First-principles data

r2SCAN+SOC predicts that Hf₂CSn MAX phase (shear strain of +4.5% between the [1-100] and [0001] directions) has a density of states within about 0.2 eV of the Fermi energy of 0.361 states/eV per atom.

r2SCAN+rVV10+SOC predicts that InGa6As5Sb2 in Imm2 has an E_f of -0.33 eV atom⁻¹.

Experimentally, Mg3BN3 (P63/mmc) at ambient pressure has a volume of 12.46 Å³/atom (diffraction). r²SCAN gives Mg3BN3 in P63/mmc (at 12 GPa) a V/N of 11.3 Å³ per atom.

HSE06 gives Ca₃SbBrCl₂ in P4/mmm, tetragonal a V/N of 31.3 Å³ per atom.